| formula | space group | case | method | calculated band gap [eV] | experiment |
|---|---|---|---|---|---|
| ZnTe | F-43m | - | HSEsol | 2.22 | band gap = 2.26 eV (bulk) |
| cubic Y$_2$O$_3$ | Ia$\bar{3}$ | - | HSE06+D3 | 5.79 | band gap = 5.7 eV |
| orthorhombic BaMgF$_4$ | Cmc2$_1$ | - | revPBE+D3 | 7.13 | optical gap = 9.5 eV (absorption onset from transmission and excitation spectra) |
| marcasite FeTe$_2$ | Pnnm | r2SCAN-optimized structure | DD-r2SCANH with spin-orbit coupling | 0.75 | band gap = 0.92 eV (thermal gap) |
| tetragonal SrCu$_2$O$_2$ | I4$_1$/amd | - | vdW-DF2 | 1.78 | band gap = 3.2 eV (p-type) |
| CaAl4O7 | C2/c | - | r²SCAN | 4.78 | - |
| orthorhombic AgTe | Pnma | - | r²SCAN | 0.55 | band gap = 0.73 eV (orthorhombic) |
| orthorhombic PbFeO(BO$_3$) | Pnma | - | HSE06, corrected for spin-orbit coupling | 3.55 | - |
| crednerite CuMnO$_2$ | - | cell and ions relaxed in r2SCAN+U | G0W0@r2SCAN+U with spin-orbit coupling | 1.44 | - |
| Y2Mo4O15 | P21/c | on the r2SCAN structure | DD-r2SCANH with spin-orbit coupling | 6.21 | optical gap = 3.5 eV (roughly, from a Tauc plot for an indirect gap, at an unstated temperature, by diffuse reflectance, on a powder) |
| triclinic Hg$_7$InS$_6$Cl$_5$ | P$\bar{1}$ | r2SCAN-optimized structure | HSE06 with spin-orbit coupling | 2.52 | Hg7InS6Cl5 (triclinic): band gap = 2.54 eV |
| monoclinic Li$_2$MoO$_3$(TeO$_3$) | P2$_1$/c | r2SCAN-optimized structure | HISS | 4.80 | - |